Calculated properties

- Hg4 S4 Sn1 Te1 (R3m): LDA (remark: doubtful) density of states within about 0.2 eV of the Fermi level 0.268 states/eV per atom
- Hf2SnTe6 (C2/m): HSE06+D3(BJ) density of states within about 0.2 eV of the Fermi level 0.255 states/eV per atom
- Y4IrS3 (Cmmm): r2SCAN density of states within about 0.2 eV of the Fermi level 0.625 states/eV per atom
- Cu3 Pt2 (R3̄m): r²SCAN+rVV10 density of states within about 0.2 eV of the Fermi level 0.425 states/eV per atom
- hexagonal tantalum diboride, applied [0001]–[112̄0] shear of +1.2%: r2SCAN density of states within about 0.2 eV of the Fermi level 0.322 states/eV per atom, mean Fermi velocity 9.081 10⁵ m/s, energy relative to the unstrained cell 0.966 meV/atom, shear stress 2.695 GPa
- Re2S2SeTe, sheet: WC density of states within about 0.2 eV of the Fermi level 0.328 states/eV per atom
- Ag1 Ni3 Sb1 Sn2 (Cm), -3% (100) biaxial strain: optB86b-vdW density of states within about 0.2 eV of the Fermi level 0.486 states/eV per atom
- As4 Ge1 V1 Zn2 (I4̄2m), in the Zn₂GeSiAs₄ lattice: mBEEF density of states within about 0.2 eV of the Fermi level 0.159 states/eV per atom, spin polarisation near the Fermi level 57.50 %, largest spin moment on one atom 1.534 μB
- Co2 Cr1 Ga2 Ir2 Zn1 (P4mm): PBEsol density of states within about 0.2 eV of the Fermi level 0.637 states/eV per atom, spin polarisation near the Fermi level 58.14 %, largest spin moment on one atom 1.913 μB
- SrYMg4Pt2 (Amm2), +2% uniaxial strain along [100]: r2SCAN density of states within about 0.2 eV of the Fermi level 0.535 states/eV per atom, energy relative to the unstrained cell 1.757 meV/atom, uniaxial stress, positive in tension 1.187 GPa
- Cu1 Ge1 Zn2 (P6₃/mmc), in the IrZn₂Ge lattice: r2SCAN density of states within about 0.2 eV of the Fermi level 0.307 states/eV per atom
- Fe6 Ga1 Ge1 (P4/mmm): r2SCAN density of states within about 0.2 eV of the Fermi level 0.441 states/eV per atom, spin polarisation near the Fermi level 9.76 %, largest spin moment on one atom 2.627 μB
- B2 RhFe (Pm3̄m): PBEsol density of states within about 0.2 eV of the Fermi level 1.064 states/eV per atom, mean Fermi velocity 3.007 10⁵ m/s, spin polarisation near the Fermi level -77.50 %, shear modulus (Hill average) 85.84 GPa, Young's modulus (Hill average) 228.4 GPa, elastic constant C11 289.9 GPa; vs observed: Young's modulus = 170 GPa (measured Young's modulus)
- Pt7Cu (Fm-3m), at 5 GPa: PBEsol density of states within about 0.2 eV of the Fermi level 1.141 states/eV per atom
- Al1 Fe1 Sn1 (I4mm), +0.75% (001) biaxial strain: vdW-DF-cx density of states within about 0.2 eV of the Fermi level 0.198 states/eV per atom, mean Fermi velocity 5.794 10⁵ m/s, spin polarisation near the Fermi level 84.95 %, largest spin moment on one atom 1.169 μB
- Fe1 Mn1 Nb1 (Imma), [100] axis strained uniaxially by +1%: PBEsol density of states within about 0.2 eV of the Fermi level 1.289 states/eV per atom, energy relative to the unstrained cell 1.118 meV/atom, uniaxial stress, positive in tension 2.917 GPa
- Au4 Si1 (I4̄2m): r2SCAN density of states within about 0.2 eV of the Fermi level 0.101 states/eV per atom
- oP10-iron tetraboride, +1.5% (001) biaxial strain: M11-L density of states within about 0.2 eV of the Fermi level 0.340 states/eV per atom
- Cd2 Ge1 La2 (Cmcm): r2SCAN density of states within about 0.2 eV of the Fermi level 0.806 states/eV per atom
- Al4 Ir3 Pt1 (R3̄m): r²SCAN+rVV10 density of states within about 0.2 eV of the Fermi level 0.701 states/eV per atom
- TiBi (P213): HSE06 density of states within about 0.2 eV of the Fermi level 0.431 states/eV per atom, shear modulus (Hill average) 40.47 GPa, Young's modulus (Hill average) 107.1 GPa, elastic constant C11 177.9 GPa, elastic constant C12 61.91 GPa, elastic constant C44 31.70 GPa
- delta-Sb₂Te: OFR2 density of states within about 0.2 eV of the Fermi level 0.068 states/eV per atom
- A15 Mo₃Al (Pm3̄n): MGGAC (remark: doubtful: the average over energy may be far from the value at the Fermi level itself, and can even change the other way) density of states within about 0.2 eV of the Fermi level 0.453 states/eV per atom
- Al1 Nb4 Ta2 (C2/m): EV93 density of states within about 0.2 eV of the Fermi level 0.969 states/eV per atom